- BaZn2As2 [Fddd]: DFT-HSE06 computed minimum direct band gap 0.72 eV, computed band gap with SOC 0.66 eV [measured: BaZn2As2 (tetragonal ThCr2Si2-type (beta), I4/mmm): band gap = 0.23 eV (ceramic, four-probe dc conductivity)]
- orthorhombic InSmBa2Se5 [Cmc21]: DFT-HSE06 (remark: 4f levels left out) computed minimum direct band gap 1.97 eV